Calculated properties

La$_3$TaSb$_5$ (P6$_3$/mcm, No. 193) was studied in r²SCAN, where its ΔE$_f$ equals -1.0 eV/atom.

Ni$_3$V$_2$O$_6$ (P-1, No. 2) was studied in r²SCAN+U, where its ΔE$_f$ equals -1.7 eV/atom.

WFe4Al3 (I4/mmm) was studied in r²SCAN, where its ΔE$_f$ equals -0.1 eV/atom.

In experiments on NaFeO2 (phase not stated), the formation enthalpy is -706.1 kJ/mol, or -1.8296 eV/atom (298.15 K). sodium ferrite (P6$_3$mc, No. 186) was studied in r²SCAN+U, where its ΔE$_f$ equals -1.8 eV/atom.

MnFeF$_6$ (C2/c, No. 15) was studied in r²SCAN, where its ΔE$_f$ equals -2.7 eV/atom.

Within r²SCAN+rVV10, Zn$_2$AuGaTe$_4$ (P-42c, No. 112) is found to have a ΔE$_f$ of -0.4 eV/atom.

Gd$_2$CHF (P3m1, No. 156) was studied in r²SCAN, where its ΔE$_f$ equals -1.6 eV/atom.

Within r²SCAN+rVV10, CsBa$_2$Bi (R-3m, No. 166) is found to have a ΔE$_f$ of -0.6 eV/atom.

Within r²SCAN, TiV(BO$_3$)$_2$ (R-3, No. 148) is found to have a ΔE$_f$ of -2.8 eV/atom.

Within r²SCAN+D4, PHF$_2$ (P2$_1$2$_1$2$_1$, No. 19) is found to have a ΔE$_f$ of -1.6 eV/atom.

Mg$_2$VO$_3$ (Imm2, No. 44) was studied in r²SCAN, where its ΔE$_f$ equals -2.7 eV/atom.

Within r²SCAN+rVV10, Cs$_2$MgMn$_2$Te$_4$ (P4$_2$/nnm, No. 134) is found to have a ΔE$_f$ of -1.0 eV/atom.

Li10Be2O7 (P-1) was studied in PBE, where its ΔE$_f$ equals -2.0 eV/atom.

Within r²SCAN+rVV10, Na$_2$Zn$_3$Te$_4$ (Ibam, No. 72) is found to have a ΔE$_f$ of -0.6 eV/atom.

Li2Ag5F12 (Pnnn) was studied in r²SCAN, where its ΔE$_f$ equals -1.7 eV/atom.

Within r²SCAN+U, Cr$_2$OCl$_2$ (C2/m, No. 12) is found to have a ΔE$_f$ of -1.4 eV/atom.

In experiments on K2PtBr4 (P4/mmm), the formation enthalpy is -915.2 kJ/mol (298.15 K, National Bureau of Standards selected thermochemical value). K2PtBr4 (P4/mmm) was studied in r²SCAN, where its ΔE$_f$ equals -1.3 eV/atom.

rubidium hexafluororuthenate(V) (R-3, No. 148) was studied in r²SCAN, where its ΔE$_f$ equals -2.4 eV/atom.

Within PBE, LuY(BO$_3$)$_2$ (P2$_1$/c, No. 14) is found to have a ΔE$_f$ of -3.1 eV/atom.

GeF4 (I41/amd) was studied in r²SCAN+rVV10, where its ΔE$_f$ equals -2.5 eV/atom.

CoAlO$_3$ (R32, No. 155) was studied in r²SCAN+U, where its ΔE$_f$ equals -2.3 eV/atom.

Ni$_9$Sn (P-3m1, No. 164) was studied in r²SCAN, where its ΔE$_f$ equals 0.0 eV/atom.

Na$_2$CoF$_6$ (P-31m, No. 162) was studied in r²SCAN+U, where its ΔE$_f$ equals -2.4 eV/atom.

Within HSE06+D3, Cu$_2$ZrCl$_6$ (R-3, No. 148) is found to have a ΔE$_f$ of -1.4 eV/atom.